When a sheet of PbGa2Te4 is calculated with DFT-PBEsol, the mean nearest-neighbor separation is 2.858 Å, the out-of-plane distance between the outermost atoms is 10.51 Å, the cell parameter a is 4.088 Å and the ⟨dNN⟩ (Ga site, 6-fold coordination) is 2.856 Å.
When Pb2TiZrO6 [P4/mmm] is calculated with SevenNet-0 (machine-learned potential), the K0 is 164 GPa. Experimentally, PbZr0.5Ti0.5O3 (alloy) has a bulk modulus of 76 GPa (ceramic, sample possibly porous).
We ran vdW-DF-C09 on PtSeS [P-3m1] and found that its average volume per atom is 18.9 Å³ per atom.
When indium gallium oxide (InGaO3) [R-3] ((0001)-plane biaxial strain: -2.4%) is calculated with DFT-PBEsol, the CBM effective mass is 0.20 m0.
We ran DFT-PBEsol on a sheet of NbWSe4 (+0.5% biaxial strain in its plane) and found that its vacuum work function is 5.41 eV.
When yttrium scandium aluminum nitride (YSc4AlN6) [Cm] is calculated with DFT-r2SCAN, the heat of formation is -1.92 eV atom⁻¹.
When SnSSe [C2/m] (ε_[010] = -2%, uniaxial) is calculated with DFT (LDA), the average volume per atom is 23.2 Å³ per atom.
We ran DFT-r2SCAN on Ir4Pd4GeSi7 [Pm] and found that its electronic DOS in a window of about ±0.4 eV centered on the Fermi energy is 0.212 states/eV per atom.
When In2AlSb2As [P3m1] (+2.4% biaxial strain in the (0001) plane) is calculated with DFT-PBEsol, the min. optical phonon freq. at Γ (imag. as negative) is 32.44 cm^-1.
When Na2CuP [Cmcm] (+2.4% uniaxial strain along [100]) is calculated with BLYP+D3, the hole effective mass (harmonic mean over directions) is 0.629 m0.
When NaCl-type TlI is calculated with r2SCAN+rVV10, the heat of formation is -0.91 eV atom⁻¹. Experimentally, TlI (Cmcm) has a formation enthalpy of -123.8 kJ/mol (298 K).
When CaCu5-type YCo5 is calculated with DFT-PBEsol, the electronic DOS in a window of about ±0.2 eV centered on the Fermi energy is 1.583 states/eV per atom, the degree of spin polarisation around EF is -76.00 % and the highest spin moment of any atom is 1.455 μ_B. As measured, it has an ordered moment of 1.48 μB (for Co, 290 K, neutron powder diffraction).